DFT results

trigonal indium aluminum nitride In3AlN4 (P3m1, trigonal), substitutional Pb on the In site (Pb_{In}) (site 1 of 6), 1/18 substitution by GGA-PBEsol -> substitution energy E_sub 1.9 eV
hexagonal Hf5In3 intermetallic (P63/mcm, hexagonal), neutral Hf interstitial (Hf_{i}), 32 atoms/cell by r2SCAN meta-GGA -> density of states within about 0.4 eV of the Fermi energy 0.828 states/eV per atom
Mo2Zn, (10-10) film, about 12 Å thick ({211} on the underlying cubic axes) by MGGAC -> density of states within about 0.2 eV of the Fermi energy 0.709 states/eV per atom
orthorhombic NbPtPd4 intermetallic (Cmmm, orthorhombic), neutral Pt-on-Nb antisite defect (Pt_{Nb}), 36 atoms/cell by HSE06 hybrid DFT (remark: doubtful: the average over energy may be far from the value at the Fermi level itself, and can even change the other way) -> density of states within about 0.4 eV of the Fermi energy 0.458 states/eV per atom
orthorhombic strontium hafnium nitride SrHf2N3 (Immm, orthorhombic), neutral N vacancy (V_{N}) (4-fold site), 30-atom cell, chemical potentials of the pure elements by PET-OMat-S (machine-learned potential) -> defect formation enthalpy ΔH_f 3.8 eV
BaSrPdAg (F-43m), (110) surface, 13.5 Å film by r2SCAN meta-GGA -> density of states within about 0.2 eV of the Fermi energy 0.622 states/eV per atom
Rb2CaMgBi2 (P-4m2), neutral Rb-on-Ca antisite, 24-atom cell, from the pure elements by GGA-PBEsol -> defect formation enthalpy ΔH_f 2.5 eV
tetragonal Zr3Ni4As2Sb2 (I-42m, tetragonal) by SevenNet-0 (machine-learned potential) -> atomic volume 19 Å^3/atom
Heusler YAg2In by DFT-LDA -> density of states within about 0.2 eV of the Fermi energy 0.359 states/eV per atom, ⟨v_F⟩ 7.319 10⁵ m/s
tetragonal La4CuZn intermetallic (P4/mmm, tetragonal), neutral Cu-on-Zn antisite defect (Cu_{Zn}), 24-atom cell, chemical potentials of the pure elements by r²SCAN+SOC (remark: doubtful: it includes the strain energy of another functional's geometry) -> defect formation enthalpy ΔH_f 0.5 eV
SrMg2Pt (R3m), (11-20) surface, 13.8 Å film by DFT-LDA (remark: doubtful) -> density of states within about 0.2 eV of the Fermi energy 0.542 states/eV per atom
tetragonal potassium nickel bromide K2NiBr5 (P4/mmm, tetragonal) by GGA-PBEsol (remark: doubtful) -> maximum local spin moment 0.000 Bohr magnetons
monoclinic Sr2N2F(010) surface (C2/c, monoclinic), d_slab = 6.3 Å by r2SCAN meta-GGA -> avg. NN distance r_NN 1.997 angstrom, separation of the film's two opposite outermost atomic planes 4.790 angstrom, min. internuclear distance 1.256 angstrom
monoclinic Hf3TiV6Mo4 intermetallic (Cm, monoclinic) by HSE06 hybrid DFT -> formation enthalpy 0.1 eV atom⁻¹
Ag4Cu (C2/c), (110) surface, 8.7 Å film by GGA-PBEsol (remark: doubtful) -> density of states within about 0.2 eV of the Fermi energy 0.332 states/eV per atom
tetragonal Sc2Mn2CSi2 (I4/mmm, tetragonal), neutral Sc interstitial (Sc_{i}), 35-atom cell, chemical potentials of the pure elements by r²SCAN+rVV10 (remark: doubtful: it includes the strain energy of another functional's geometry) -> defect formation enthalpy ΔH_f 3.1 eV
ZnGeO3 (Pnma), Mg substituting for Ge, 1 in 8 by DFT-LDA (remark: doubtful: it includes the strain energy of another functional's geometry) -> substitution energy E_sub 1.0 eV
orthorhombic K2HfH4F2 (Amm2, orthorhombic) by TASK -> electron band mass 1.85 m₀
tetragonal zirconium platinum silicide ZrPt7Si2(100) surface (I4/mmm, tetragonal), d_slab = 6.0 Å by optB88-vdW -> density of states within about 0.2 eV of the Fermi energy 0.590 states/eV per atom
orthorhombic cobalt nickel silicide CoNiSi(001) surface (Pnma, orthorhombic), d_slab = 7.0 Å by GGA-PBEsol -> density of states within about 0.2 eV of the Fermi energy 0.840 states/eV per atom
scheelite-type ScVO4 (I41/a, tetragonal), substitutional Te on the vanadium site (Te_{V}), 1/4 substitution by SCAN+rVV10 -> calculated widest band gap in the vicinity of the Fermi level 2.305 eV, calculated HOMO-LUMO energy gap ΔE_HL 0.000 eV; vs observed: undoped ScVO4 (I41/amd): optical gap = 3.49 eV (77 K, lowest band of the luminescence excitation spectrum)
hexagonal YbCuBi intermetallic (P63mc, hexagonal), (10-10) surface, d_slab = 7.9 Å by r2SCAN meta-GGA -> calculated bandgap energy 0.0 eV
MgTl2Cl4 (C2/m) by HSE06 hybrid DFT -> calculated min. direct gap 4.707 eV, orientationally averaged effective hole mass (harmonic average) 1.039 m₀
tetragonal BaZrIr intermetallic (P4/nmm, tetragonal), (100) surface, d_slab = 14.0 Å by vdW-DF3-opt1 (remark: doubtful: it includes the strain energy of another functional's geometry) -> surface energy per unit area 1.1 J/m^2
monoclinic InAlBAs3 (Pm, monoclinic) by PET-OMat-S (machine-learned potential) -> θ_D from elastic constants 334.0 K
Co2Cu3NiAl6 (Pm) by SG4 -> density of states within about 0.4 eV of the Fermi energy 0.386 states/eV per atom
monoclinic barium indium bismuth phosphide Ba2In2Bi2P (C2/m, monoclinic), substitutional Si on the Bi site (Si_{Bi}), 1/8 substitution by BEEF-vdW -> density of states within about 0.4 eV of the Fermi energy 0.304 states/eV per atom
rhombohedral GeSi7C7Sn (R3m, rhombohedral), substitutional As on the C site (As_{C}) (site 4 of 7), 3.57% As doping by GGA-PBEsol -> density of states within about 0.4 eV of the Fermi energy 0.125 states/eV per atom
tetragonal WFePt2 intermetallic (P4/mmm, tetragonal), (110) surface, d_slab = 5.8 Å by HSE06 hybrid DFT -> magnetic moment 0.8 Bohr magnetons per atom
orthorhombic lithium calcium arsenide LiCaAs(001) surface (Pnma, orthorhombic), d_slab = 3.9 Å by PET-OMAD-S (machine-learned potential) -> surface energy per unit area 0.7 J/m^2
trigonal SrMgAu2Ga2 intermetallic (P-3m1, trigonal) by DFT-LDA -> calculated bandgap energy 0.0 eV
hexagonal Ti3C2As (P63/mmc, hexagonal), substitutional B on the C site (B_{C}), 1/16 substitution by r2SCAN meta-GGA -> density of states within about 0.4 eV of the Fermi energy 0.416 states/eV per atom